DFT results

compound, space group, system, measured, method, remark, result
Al2Au2U, No. 67, "(110) slab, film 8.5 angstroms in thickness", -, PBEsol, "not the ground state; doubtful: differences from other cells or methods may come from unequal k-meshes, smearings or other settings", max. atomic spin moment m_s 2.463 μ_B
GaMo4S8, No. 216, "W-on-Mo substitution (WMo), 6.25% W doping", -, r2SCAN, -, max. atomic spin moment m_s 0.205 μ_B
ilmenite-type TiNiO3, -, -, "ordered moment 2.25 μB (ilmenite, for Ni)", vdW-DF-cx, not the ground state, max. atomic spin moment m_s 1.529 μ_B
GdNi2O4, I41/a, -, -, HISS, -, max. atomic spin moment m_s 6.941 μ_B
SnVHfS6, No. 8, -, -, PBEsol, -, max. atomic spin moment m_s 1.217 μ_B
GaCrAg2F8, No. 65, "(010) slab, film 7.6 angstroms in thickness", -, HISS, -, max. atomic spin moment m_s 2.576 μ_B
MnCa2O4, -, "(010)-oriented slab, thickness t ≈ 14 Å (ordered-cell indices), Pb substitution at the outermost Ca sites", -, LDA, -, max. atomic spin moment m_s 3.000 μ_B
AlFe2LaO6, No. 44, "(100) slab, film 5.6 angstroms in thickness", -, HSE03, -, max. atomic spin moment m_s 4.044 μ_B
Bi2CuU, No. 129, "(100) slab, film 4.5 angstroms in thickness", -, HISS, not the ground state, max. atomic spin moment m_s 2.682 μ_B
FePdOTe, No. 129, "(101) slab, film 3.5 angstroms in thickness", -, HISS, "doubtful: the cells may differ in a second way, such as a distortion that only some of them made, so their differences needn't come from the stated change", max. atomic spin moment m_s 3.239 μ_B
Ba2FeGe2O7, P-421m, -, -, PBEsol, -, max. atomic spin moment m_s 3.324 μ_B
TaTi2O6, P42/mnm, "(001) surface, 8.9 Å film", -, PBEsol, -, max. atomic spin moment m_s 0.370 μ_B
Ni3Fe2Mn5, No. 123, -, -, HSE06, -, max. atomic spin moment m_s 3.939 μ_B
MnCoGe, Pnma, "(010) surface, 5.6 Å film", -, PBEsol, -, max. atomic spin moment m_s 3.388 μ_B
IrUSi, No. 62, "neutral He interstitial (He(i)), simulation box of 24 atoms", -, PBEsol+D3(BJ), doubtful: the result may have an error that comes from the set-up or the analysis, max. atomic spin moment m_s 1.128 μ_B
CrRb2Cl4, No. 139, "(100) slab, film 5.0 angstroms in thickness", -, r²SCAN+rVV10, -, max. atomic spin moment m_s 3.577 μ_B
WCuO3F2, No. 11, -, -, r²SCAN+rVV10, -, max. atomic spin moment m_s 0.757 μ_B
FeRuSrO6, No. 149, "Os-on-Fe substitution (OsFe), substituted fraction x = 1/6", -, PBEsol, doubtful, max. atomic spin moment m_s 1.732 μ_B
rhombohedral ErOF, -, -, -, HSE06, -, max. atomic spin moment m_s 2.954 μ_B
pyrochlore Mn2Sc2O7, -, -, -, r²SCAN+rVV10, -, max. atomic spin moment m_s 2.664 μ_B
CrI3, P-31m, -, "CrI3 (R-3): ordered moment 3 μB (for Cr, 4 K, neutron powder diffraction)", r²SCAN+D3(BJ), -, max. atomic spin moment m_s 3.164 μ_B
UNCl, No. 129, -, -, PBEsol+SOC, -, max. atomic spin moment m_s 1.557 μ_B; maximum absolute local orbital moment 2.125 μ_B
RuSrTeO6, No. 149, -, -, AM05, -, max. atomic spin moment m_s 1.418 μ_B
Ga12FeY4, No. 229, -, -, r2SCAN, -, max. atomic spin moment m_s 2.417 μ_B